Simulation summary

## orthorhombic Ge3Sn2Te5 (Immm)
PBEsol results
volume: 27.9 Å3/atom

## tetragonal Nb2Ta5 (I4/mmm), -1.5% biaxial strain in the (001) plane
PBEsol results
volume: 17.4 Å3/atom

## monoclinic LaMg2O6Ta (C2/m)
PBEsol results
volume: 13.4 Å3/atom

## NbCrN (P4/nmm), +0.5% uniaxial strain along [110]
r2SCAN results
volume: 11.1 Å3/atom
measured: unstrained NbCrN (P4/nmm): volume = 11.36 Å³/atom (diffraction)

## orthorhombic CdPbSe3Sn2Te (Pmmm)
MACE-MPA-0 (machine-learned potential) results
volume: 28.5 Å3/atom

## orthorhombic B4Nb3 (Immm)
PET-OMat-S (machine-learned potential) results
volume: 10.6 Å3/atom
measured: volume = 10.97 Å³/atom (diffraction)

## orthorhombic KNaO6Ta2 (Amm2), at 7.5 GPa
PBEsol results
volume: 12.1 Å3/atom

## YHfPt2 (P4/mmm)
r2SCAN results
volume: 19.8 Å3/atom